First-principles data

r2SCAN gives ScSnH (space group P-6m2) a resistivity at 300 K of 24.5 μΩ cm.

r2SCAN predicts that Zr2GeTe2 (space group R-3m) has a resistivity at 300 K of 26.6 μΩ cm.

r2SCAN predicts that Pd5Tl3Se2 (space group I4/mmm) has a resistivity at 300 K of 54.9 μΩ cm.

r2SCAN gives KBa4Zn2Al3Sb (space group P-6m2) a resistivity at 300 K of 38.2 μΩ cm.

r2SCAN predicts that TiGa<sub>2</sub> (space group #65) has a resistivity at 300 K of 20.9 μΩ cm.

r2SCAN gives Hf<sub>2</sub>TcOs (space group #225) a resistivity at 300 K of 8.6 μΩ cm.

PBEsol predicts that LiMg4In (space group Amm2) has a resistivity at 300 K of 7.7 μΩ cm.

r2SCAN predicts that Ni<sub>3</sub>Ga<sub>2</sub>Ge (space group #191) has a resistivity at 300 K of 10.1 μΩ cm.

PBEsol predicts that ReBe<sub>2</sub> (space group #227) has a resistivity at 300 K of 11.7 μΩ cm.

r2SCAN gives Nb<sub>5</sub>Si<sub>3</sub>B (space group #193) a resistivity at 300 K of 39.6 μΩ cm.

r2SCAN gives Li<sub>2</sub>YCu<sub>2</sub>As<sub>2</sub> (space group #166) a resistivity at 300 K of 57.4 μΩ cm.

PBEsol gives ThBiPo (space group #139) a resistivity at 300 K of 33.0 μΩ cm.

r2SCAN predicts that Nb<sub>2</sub>BAs (space group #194) has a resistivity at 300 K of 32.0 μΩ cm.

PBEsol predicts that YSiH (space group #63) has a resistivity at 300 K of 16.2 μΩ cm.

r2SCAN gives AuCu3-type YPd<sub>3</sub> a resistivity at 300 K of 6.8 μΩ cm.

PBEsol gives Ti<sub>3</sub>C<sub>2</sub> (space group #71) a resistivity at 300 K of 19.1 μΩ cm.

r2SCAN gives fluorite-type CoSi2 (space group Fm-3m) a resistivity at 300 K of 9.0 μΩ cm. Experiment gives CoSi2 (Fm-3m) a resistivity of 15 μΩ cm (fluorite, 298 K, approximate).

PBEsol predicts that RhCuAl<sub>2</sub> (space group #123) has a resistivity at 300 K of 10.4 μΩ cm.

PBEsol gives TaC (space group R-3m) a resistivity at 300 K of 42.4 μΩ cm. As measured, TaC (cubic (A1), Fm-3m) has a resistivity of 25 μΩ cm.

r2SCAN predicts that MnP-type nickel monosilicide has a resistivity at 300 K of 9.3 μΩ cm. Experimentally, it has a resistivity of 14 μΩ cm.

PBEsol predicts that Ti<sub>4</sub>C (space group #166) has a resistivity at 300 K of 43.9 μΩ cm.

PBEsol gives AuTh2N2 (space group I4/mmm) a resistivity at 300 K of 23.6 μΩ cm.

r2SCAN gives AlTi<sub>4</sub>N<sub>3</sub> (space group #187) a resistivity at 300 K of 43.2 μΩ cm. As measured, AlTi4N3 (P63/mmc) has a resistivity of 261 μΩ cm (295 K, research group's compilation).

PBEsol gives Zr<sub>5</sub>Pb<sub>3</sub>Se (space group #193) a resistivity at 300 K of 52.3 μΩ cm.

PBEsol predicts that CsPd<sub>2</sub>As<sub>2</sub> (space group #12) has a resistivity at 300 K of 45.7 μΩ cm.

PBEsol gives LiSn (space group #199) a resistivity at 300 K of 20.3 μΩ cm. As measured, LiSn (P2/m) has a resistivity of 30.1 μΩ cm (323 K, electrical conductivity).

PBEsol predicts that ZrNiAl-type LaPdSn has a resistivity at 300 K of 46.1 μΩ cm.

r2SCAN predicts that Ti<sub>4</sub>RhAg (space group #123) has a resistivity at 300 K of 24.3 μΩ cm.

PBEsol predicts that CaZnGe (space group P63/mmc) has a resistivity at 300 K of 65.2 μΩ cm.

r2SCAN predicts that Rh<sub>2</sub>SbTe<sub>2</sub> (space group #194) has a resistivity at 300 K of 34.9 μΩ cm.

PBEsol gives Sc3MgO (space group Pm-3m) a resistivity at 300 K of 24.4 μΩ cm.

r2SCAN gives NiAuSn2 (space group P63/mmc) a resistivity at 300 K of 14.5 μΩ cm.